DFT results

[DSH] baddeleyite-type NbNO, biaxially strained by +1.5% in the (010) plane: computed lowest direct bandgap = 3.170 eV; vs expt.: NbNO (P21/c): optical gap 2.1 eV (at an unstated temperature, on a film)
[HSE06+D3] SiSSe [Ima2, orthorhombic], biaxially strained by +2% in the (010) plane: computed lowest direct bandgap = 3.802 eV
[DSH] NaIrSe2 [P-3m1, trigonal]: computed lowest direct bandgap = 2.128 eV
[rVV10] Sn2As2Te5 [P-3m1], +2% biaxial strain in the (0001) plane (remark: doubtful: the gap is so narrow that the bands may be crossed or inverted): computed lowest direct bandgap = 0.133 eV
[HSEsol] BaMg2O3 [Immm, orthorhombic], biaxially strained by -1.5% in the (010) plane: computed lowest direct bandgap = 4.904 eV
[r2SCAN+D4] beta-silver aluminate, shear strain of +2.4% between the [001] and [010] directions: computed lowest direct bandgap = 1.494 eV
[PBE0] beta-Ga2O3 [C2/m], +1% uniaxial strain along [010]: computed lowest direct bandgap = 4.858 eV; vs expt.: unstrained Ga2O3 (β, C2/m): smallest direct gap 4.9 eV (ARPES)
[vdW-DF-cx] pyrophanite (MnTiO3) [R-3]: computed lowest direct bandgap = 1.478 eV
[GW (G0W0@PBE)] ScPb2NbO6 [Amm2, orthorhombic]: computed lowest direct bandgap = 4.143 eV; vs expt.: ScPb2NbO6 (alloy, Pm-3m): band gap 3.2 eV (optical absorption edge)
[HSE06 hybrid DFT] HfZrGe2O8 [I-4]: computed lowest direct bandgap = 6.080 eV
[GW (G0W0@r2SCAN)] CsLiI2 [P4/nmm, tetragonal], -3% [001] uniaxial strain: computed lowest direct bandgap = 6.247 eV
[SCAN0] NaMg3ZnPAs2 [Pmm2, orthorhombic]: computed lowest direct bandgap = 2.518 eV